1. trigonal K3NaCr2O8, pressure: 3 GPa: PET-OMat-S (machine-learned potential) average volume per atom 15.3 Å^3/atom [measured: K3NaCr2O8 (P-3m1) at ambient pressure: volume = 15.97 Å³/atom (diffraction)]
2. Cd4HgTe5 (P3m1): DFT-PBE me* 0.05 m0
3. S (P3221), +3% uniaxial strain along [1-100]: PBE+D3(BJ) (remark: doubtful) calculated band gap 1.72 eV [measured: unstrained S (Fddd): band gap = 2.65 eV (direct)]
4. TaNbSe2S2I4, sheet, +3% uniaxial strain in its plane, at right angles to a shortest lattice vector, other dimensions held: DFT-PBEsol average nearest-neighbor distance ⟨dNN⟩ 2.544 Å, thickness between the outermost atoms 4.353 Å, smallest first-neighbour distance of niobium 2.477 Å, maximum first-shell Nb–neighbour separation r_max 2.986 Å
5. Cs3BrI2 (I4/mmm), -2.25% isotropic strain within the (001) plane: DFT-PBE calculated band gap 4.04 eV
6. Cs4HgCdTe2 (R-3m): PET-OMAD-S (machine-learned potential) lowest optical phonon frequency at Γ (imaginary shown as negative) 21.13 1/cm
7. Mo3ReS4Se4 (P-6m2), +2% isotropic strain within the (0001) plane: PBE+D3(BJ) total magnetic moment per atom 0.02 μB/atom
8. AlFeO3 (R3c): MACE-MPA-0 (machine-learned potential) (remark: not the ground state) lowest optical phonon frequency at Γ (imaginary shown as negative) 179.8 1/cm
9. Rb4ZnHgCl8 (Pm), on the lattice of Cs4ZnHgCl8: vdW-DF-cx calculated band gap 3.12 eV
10. anti-Ruddlesden-Popper Sr4Sb2O (I4/mmm): DFT-PBE theoretical density 4.646 g cm⁻³, average nearest-neighbor distance ⟨dNN⟩ 2.872 Å, a-axis length 5.007 Å, c-axis lattice parameter 17.39 Å, average first-shell bond length around the Sr site 2.647 Å
11. tungsten monocarbide (WC) (R3m): vdW-DF-C09 average DOS within approximately ±0.2 eV of the Fermi level 0.421 states/eV per atom, mean magnitude of the group velocity on the Fermi surface 4.515 10⁵ m/s
12. Li6Hf2O7 (C2/c): DFT-PBE me* 0.83 m0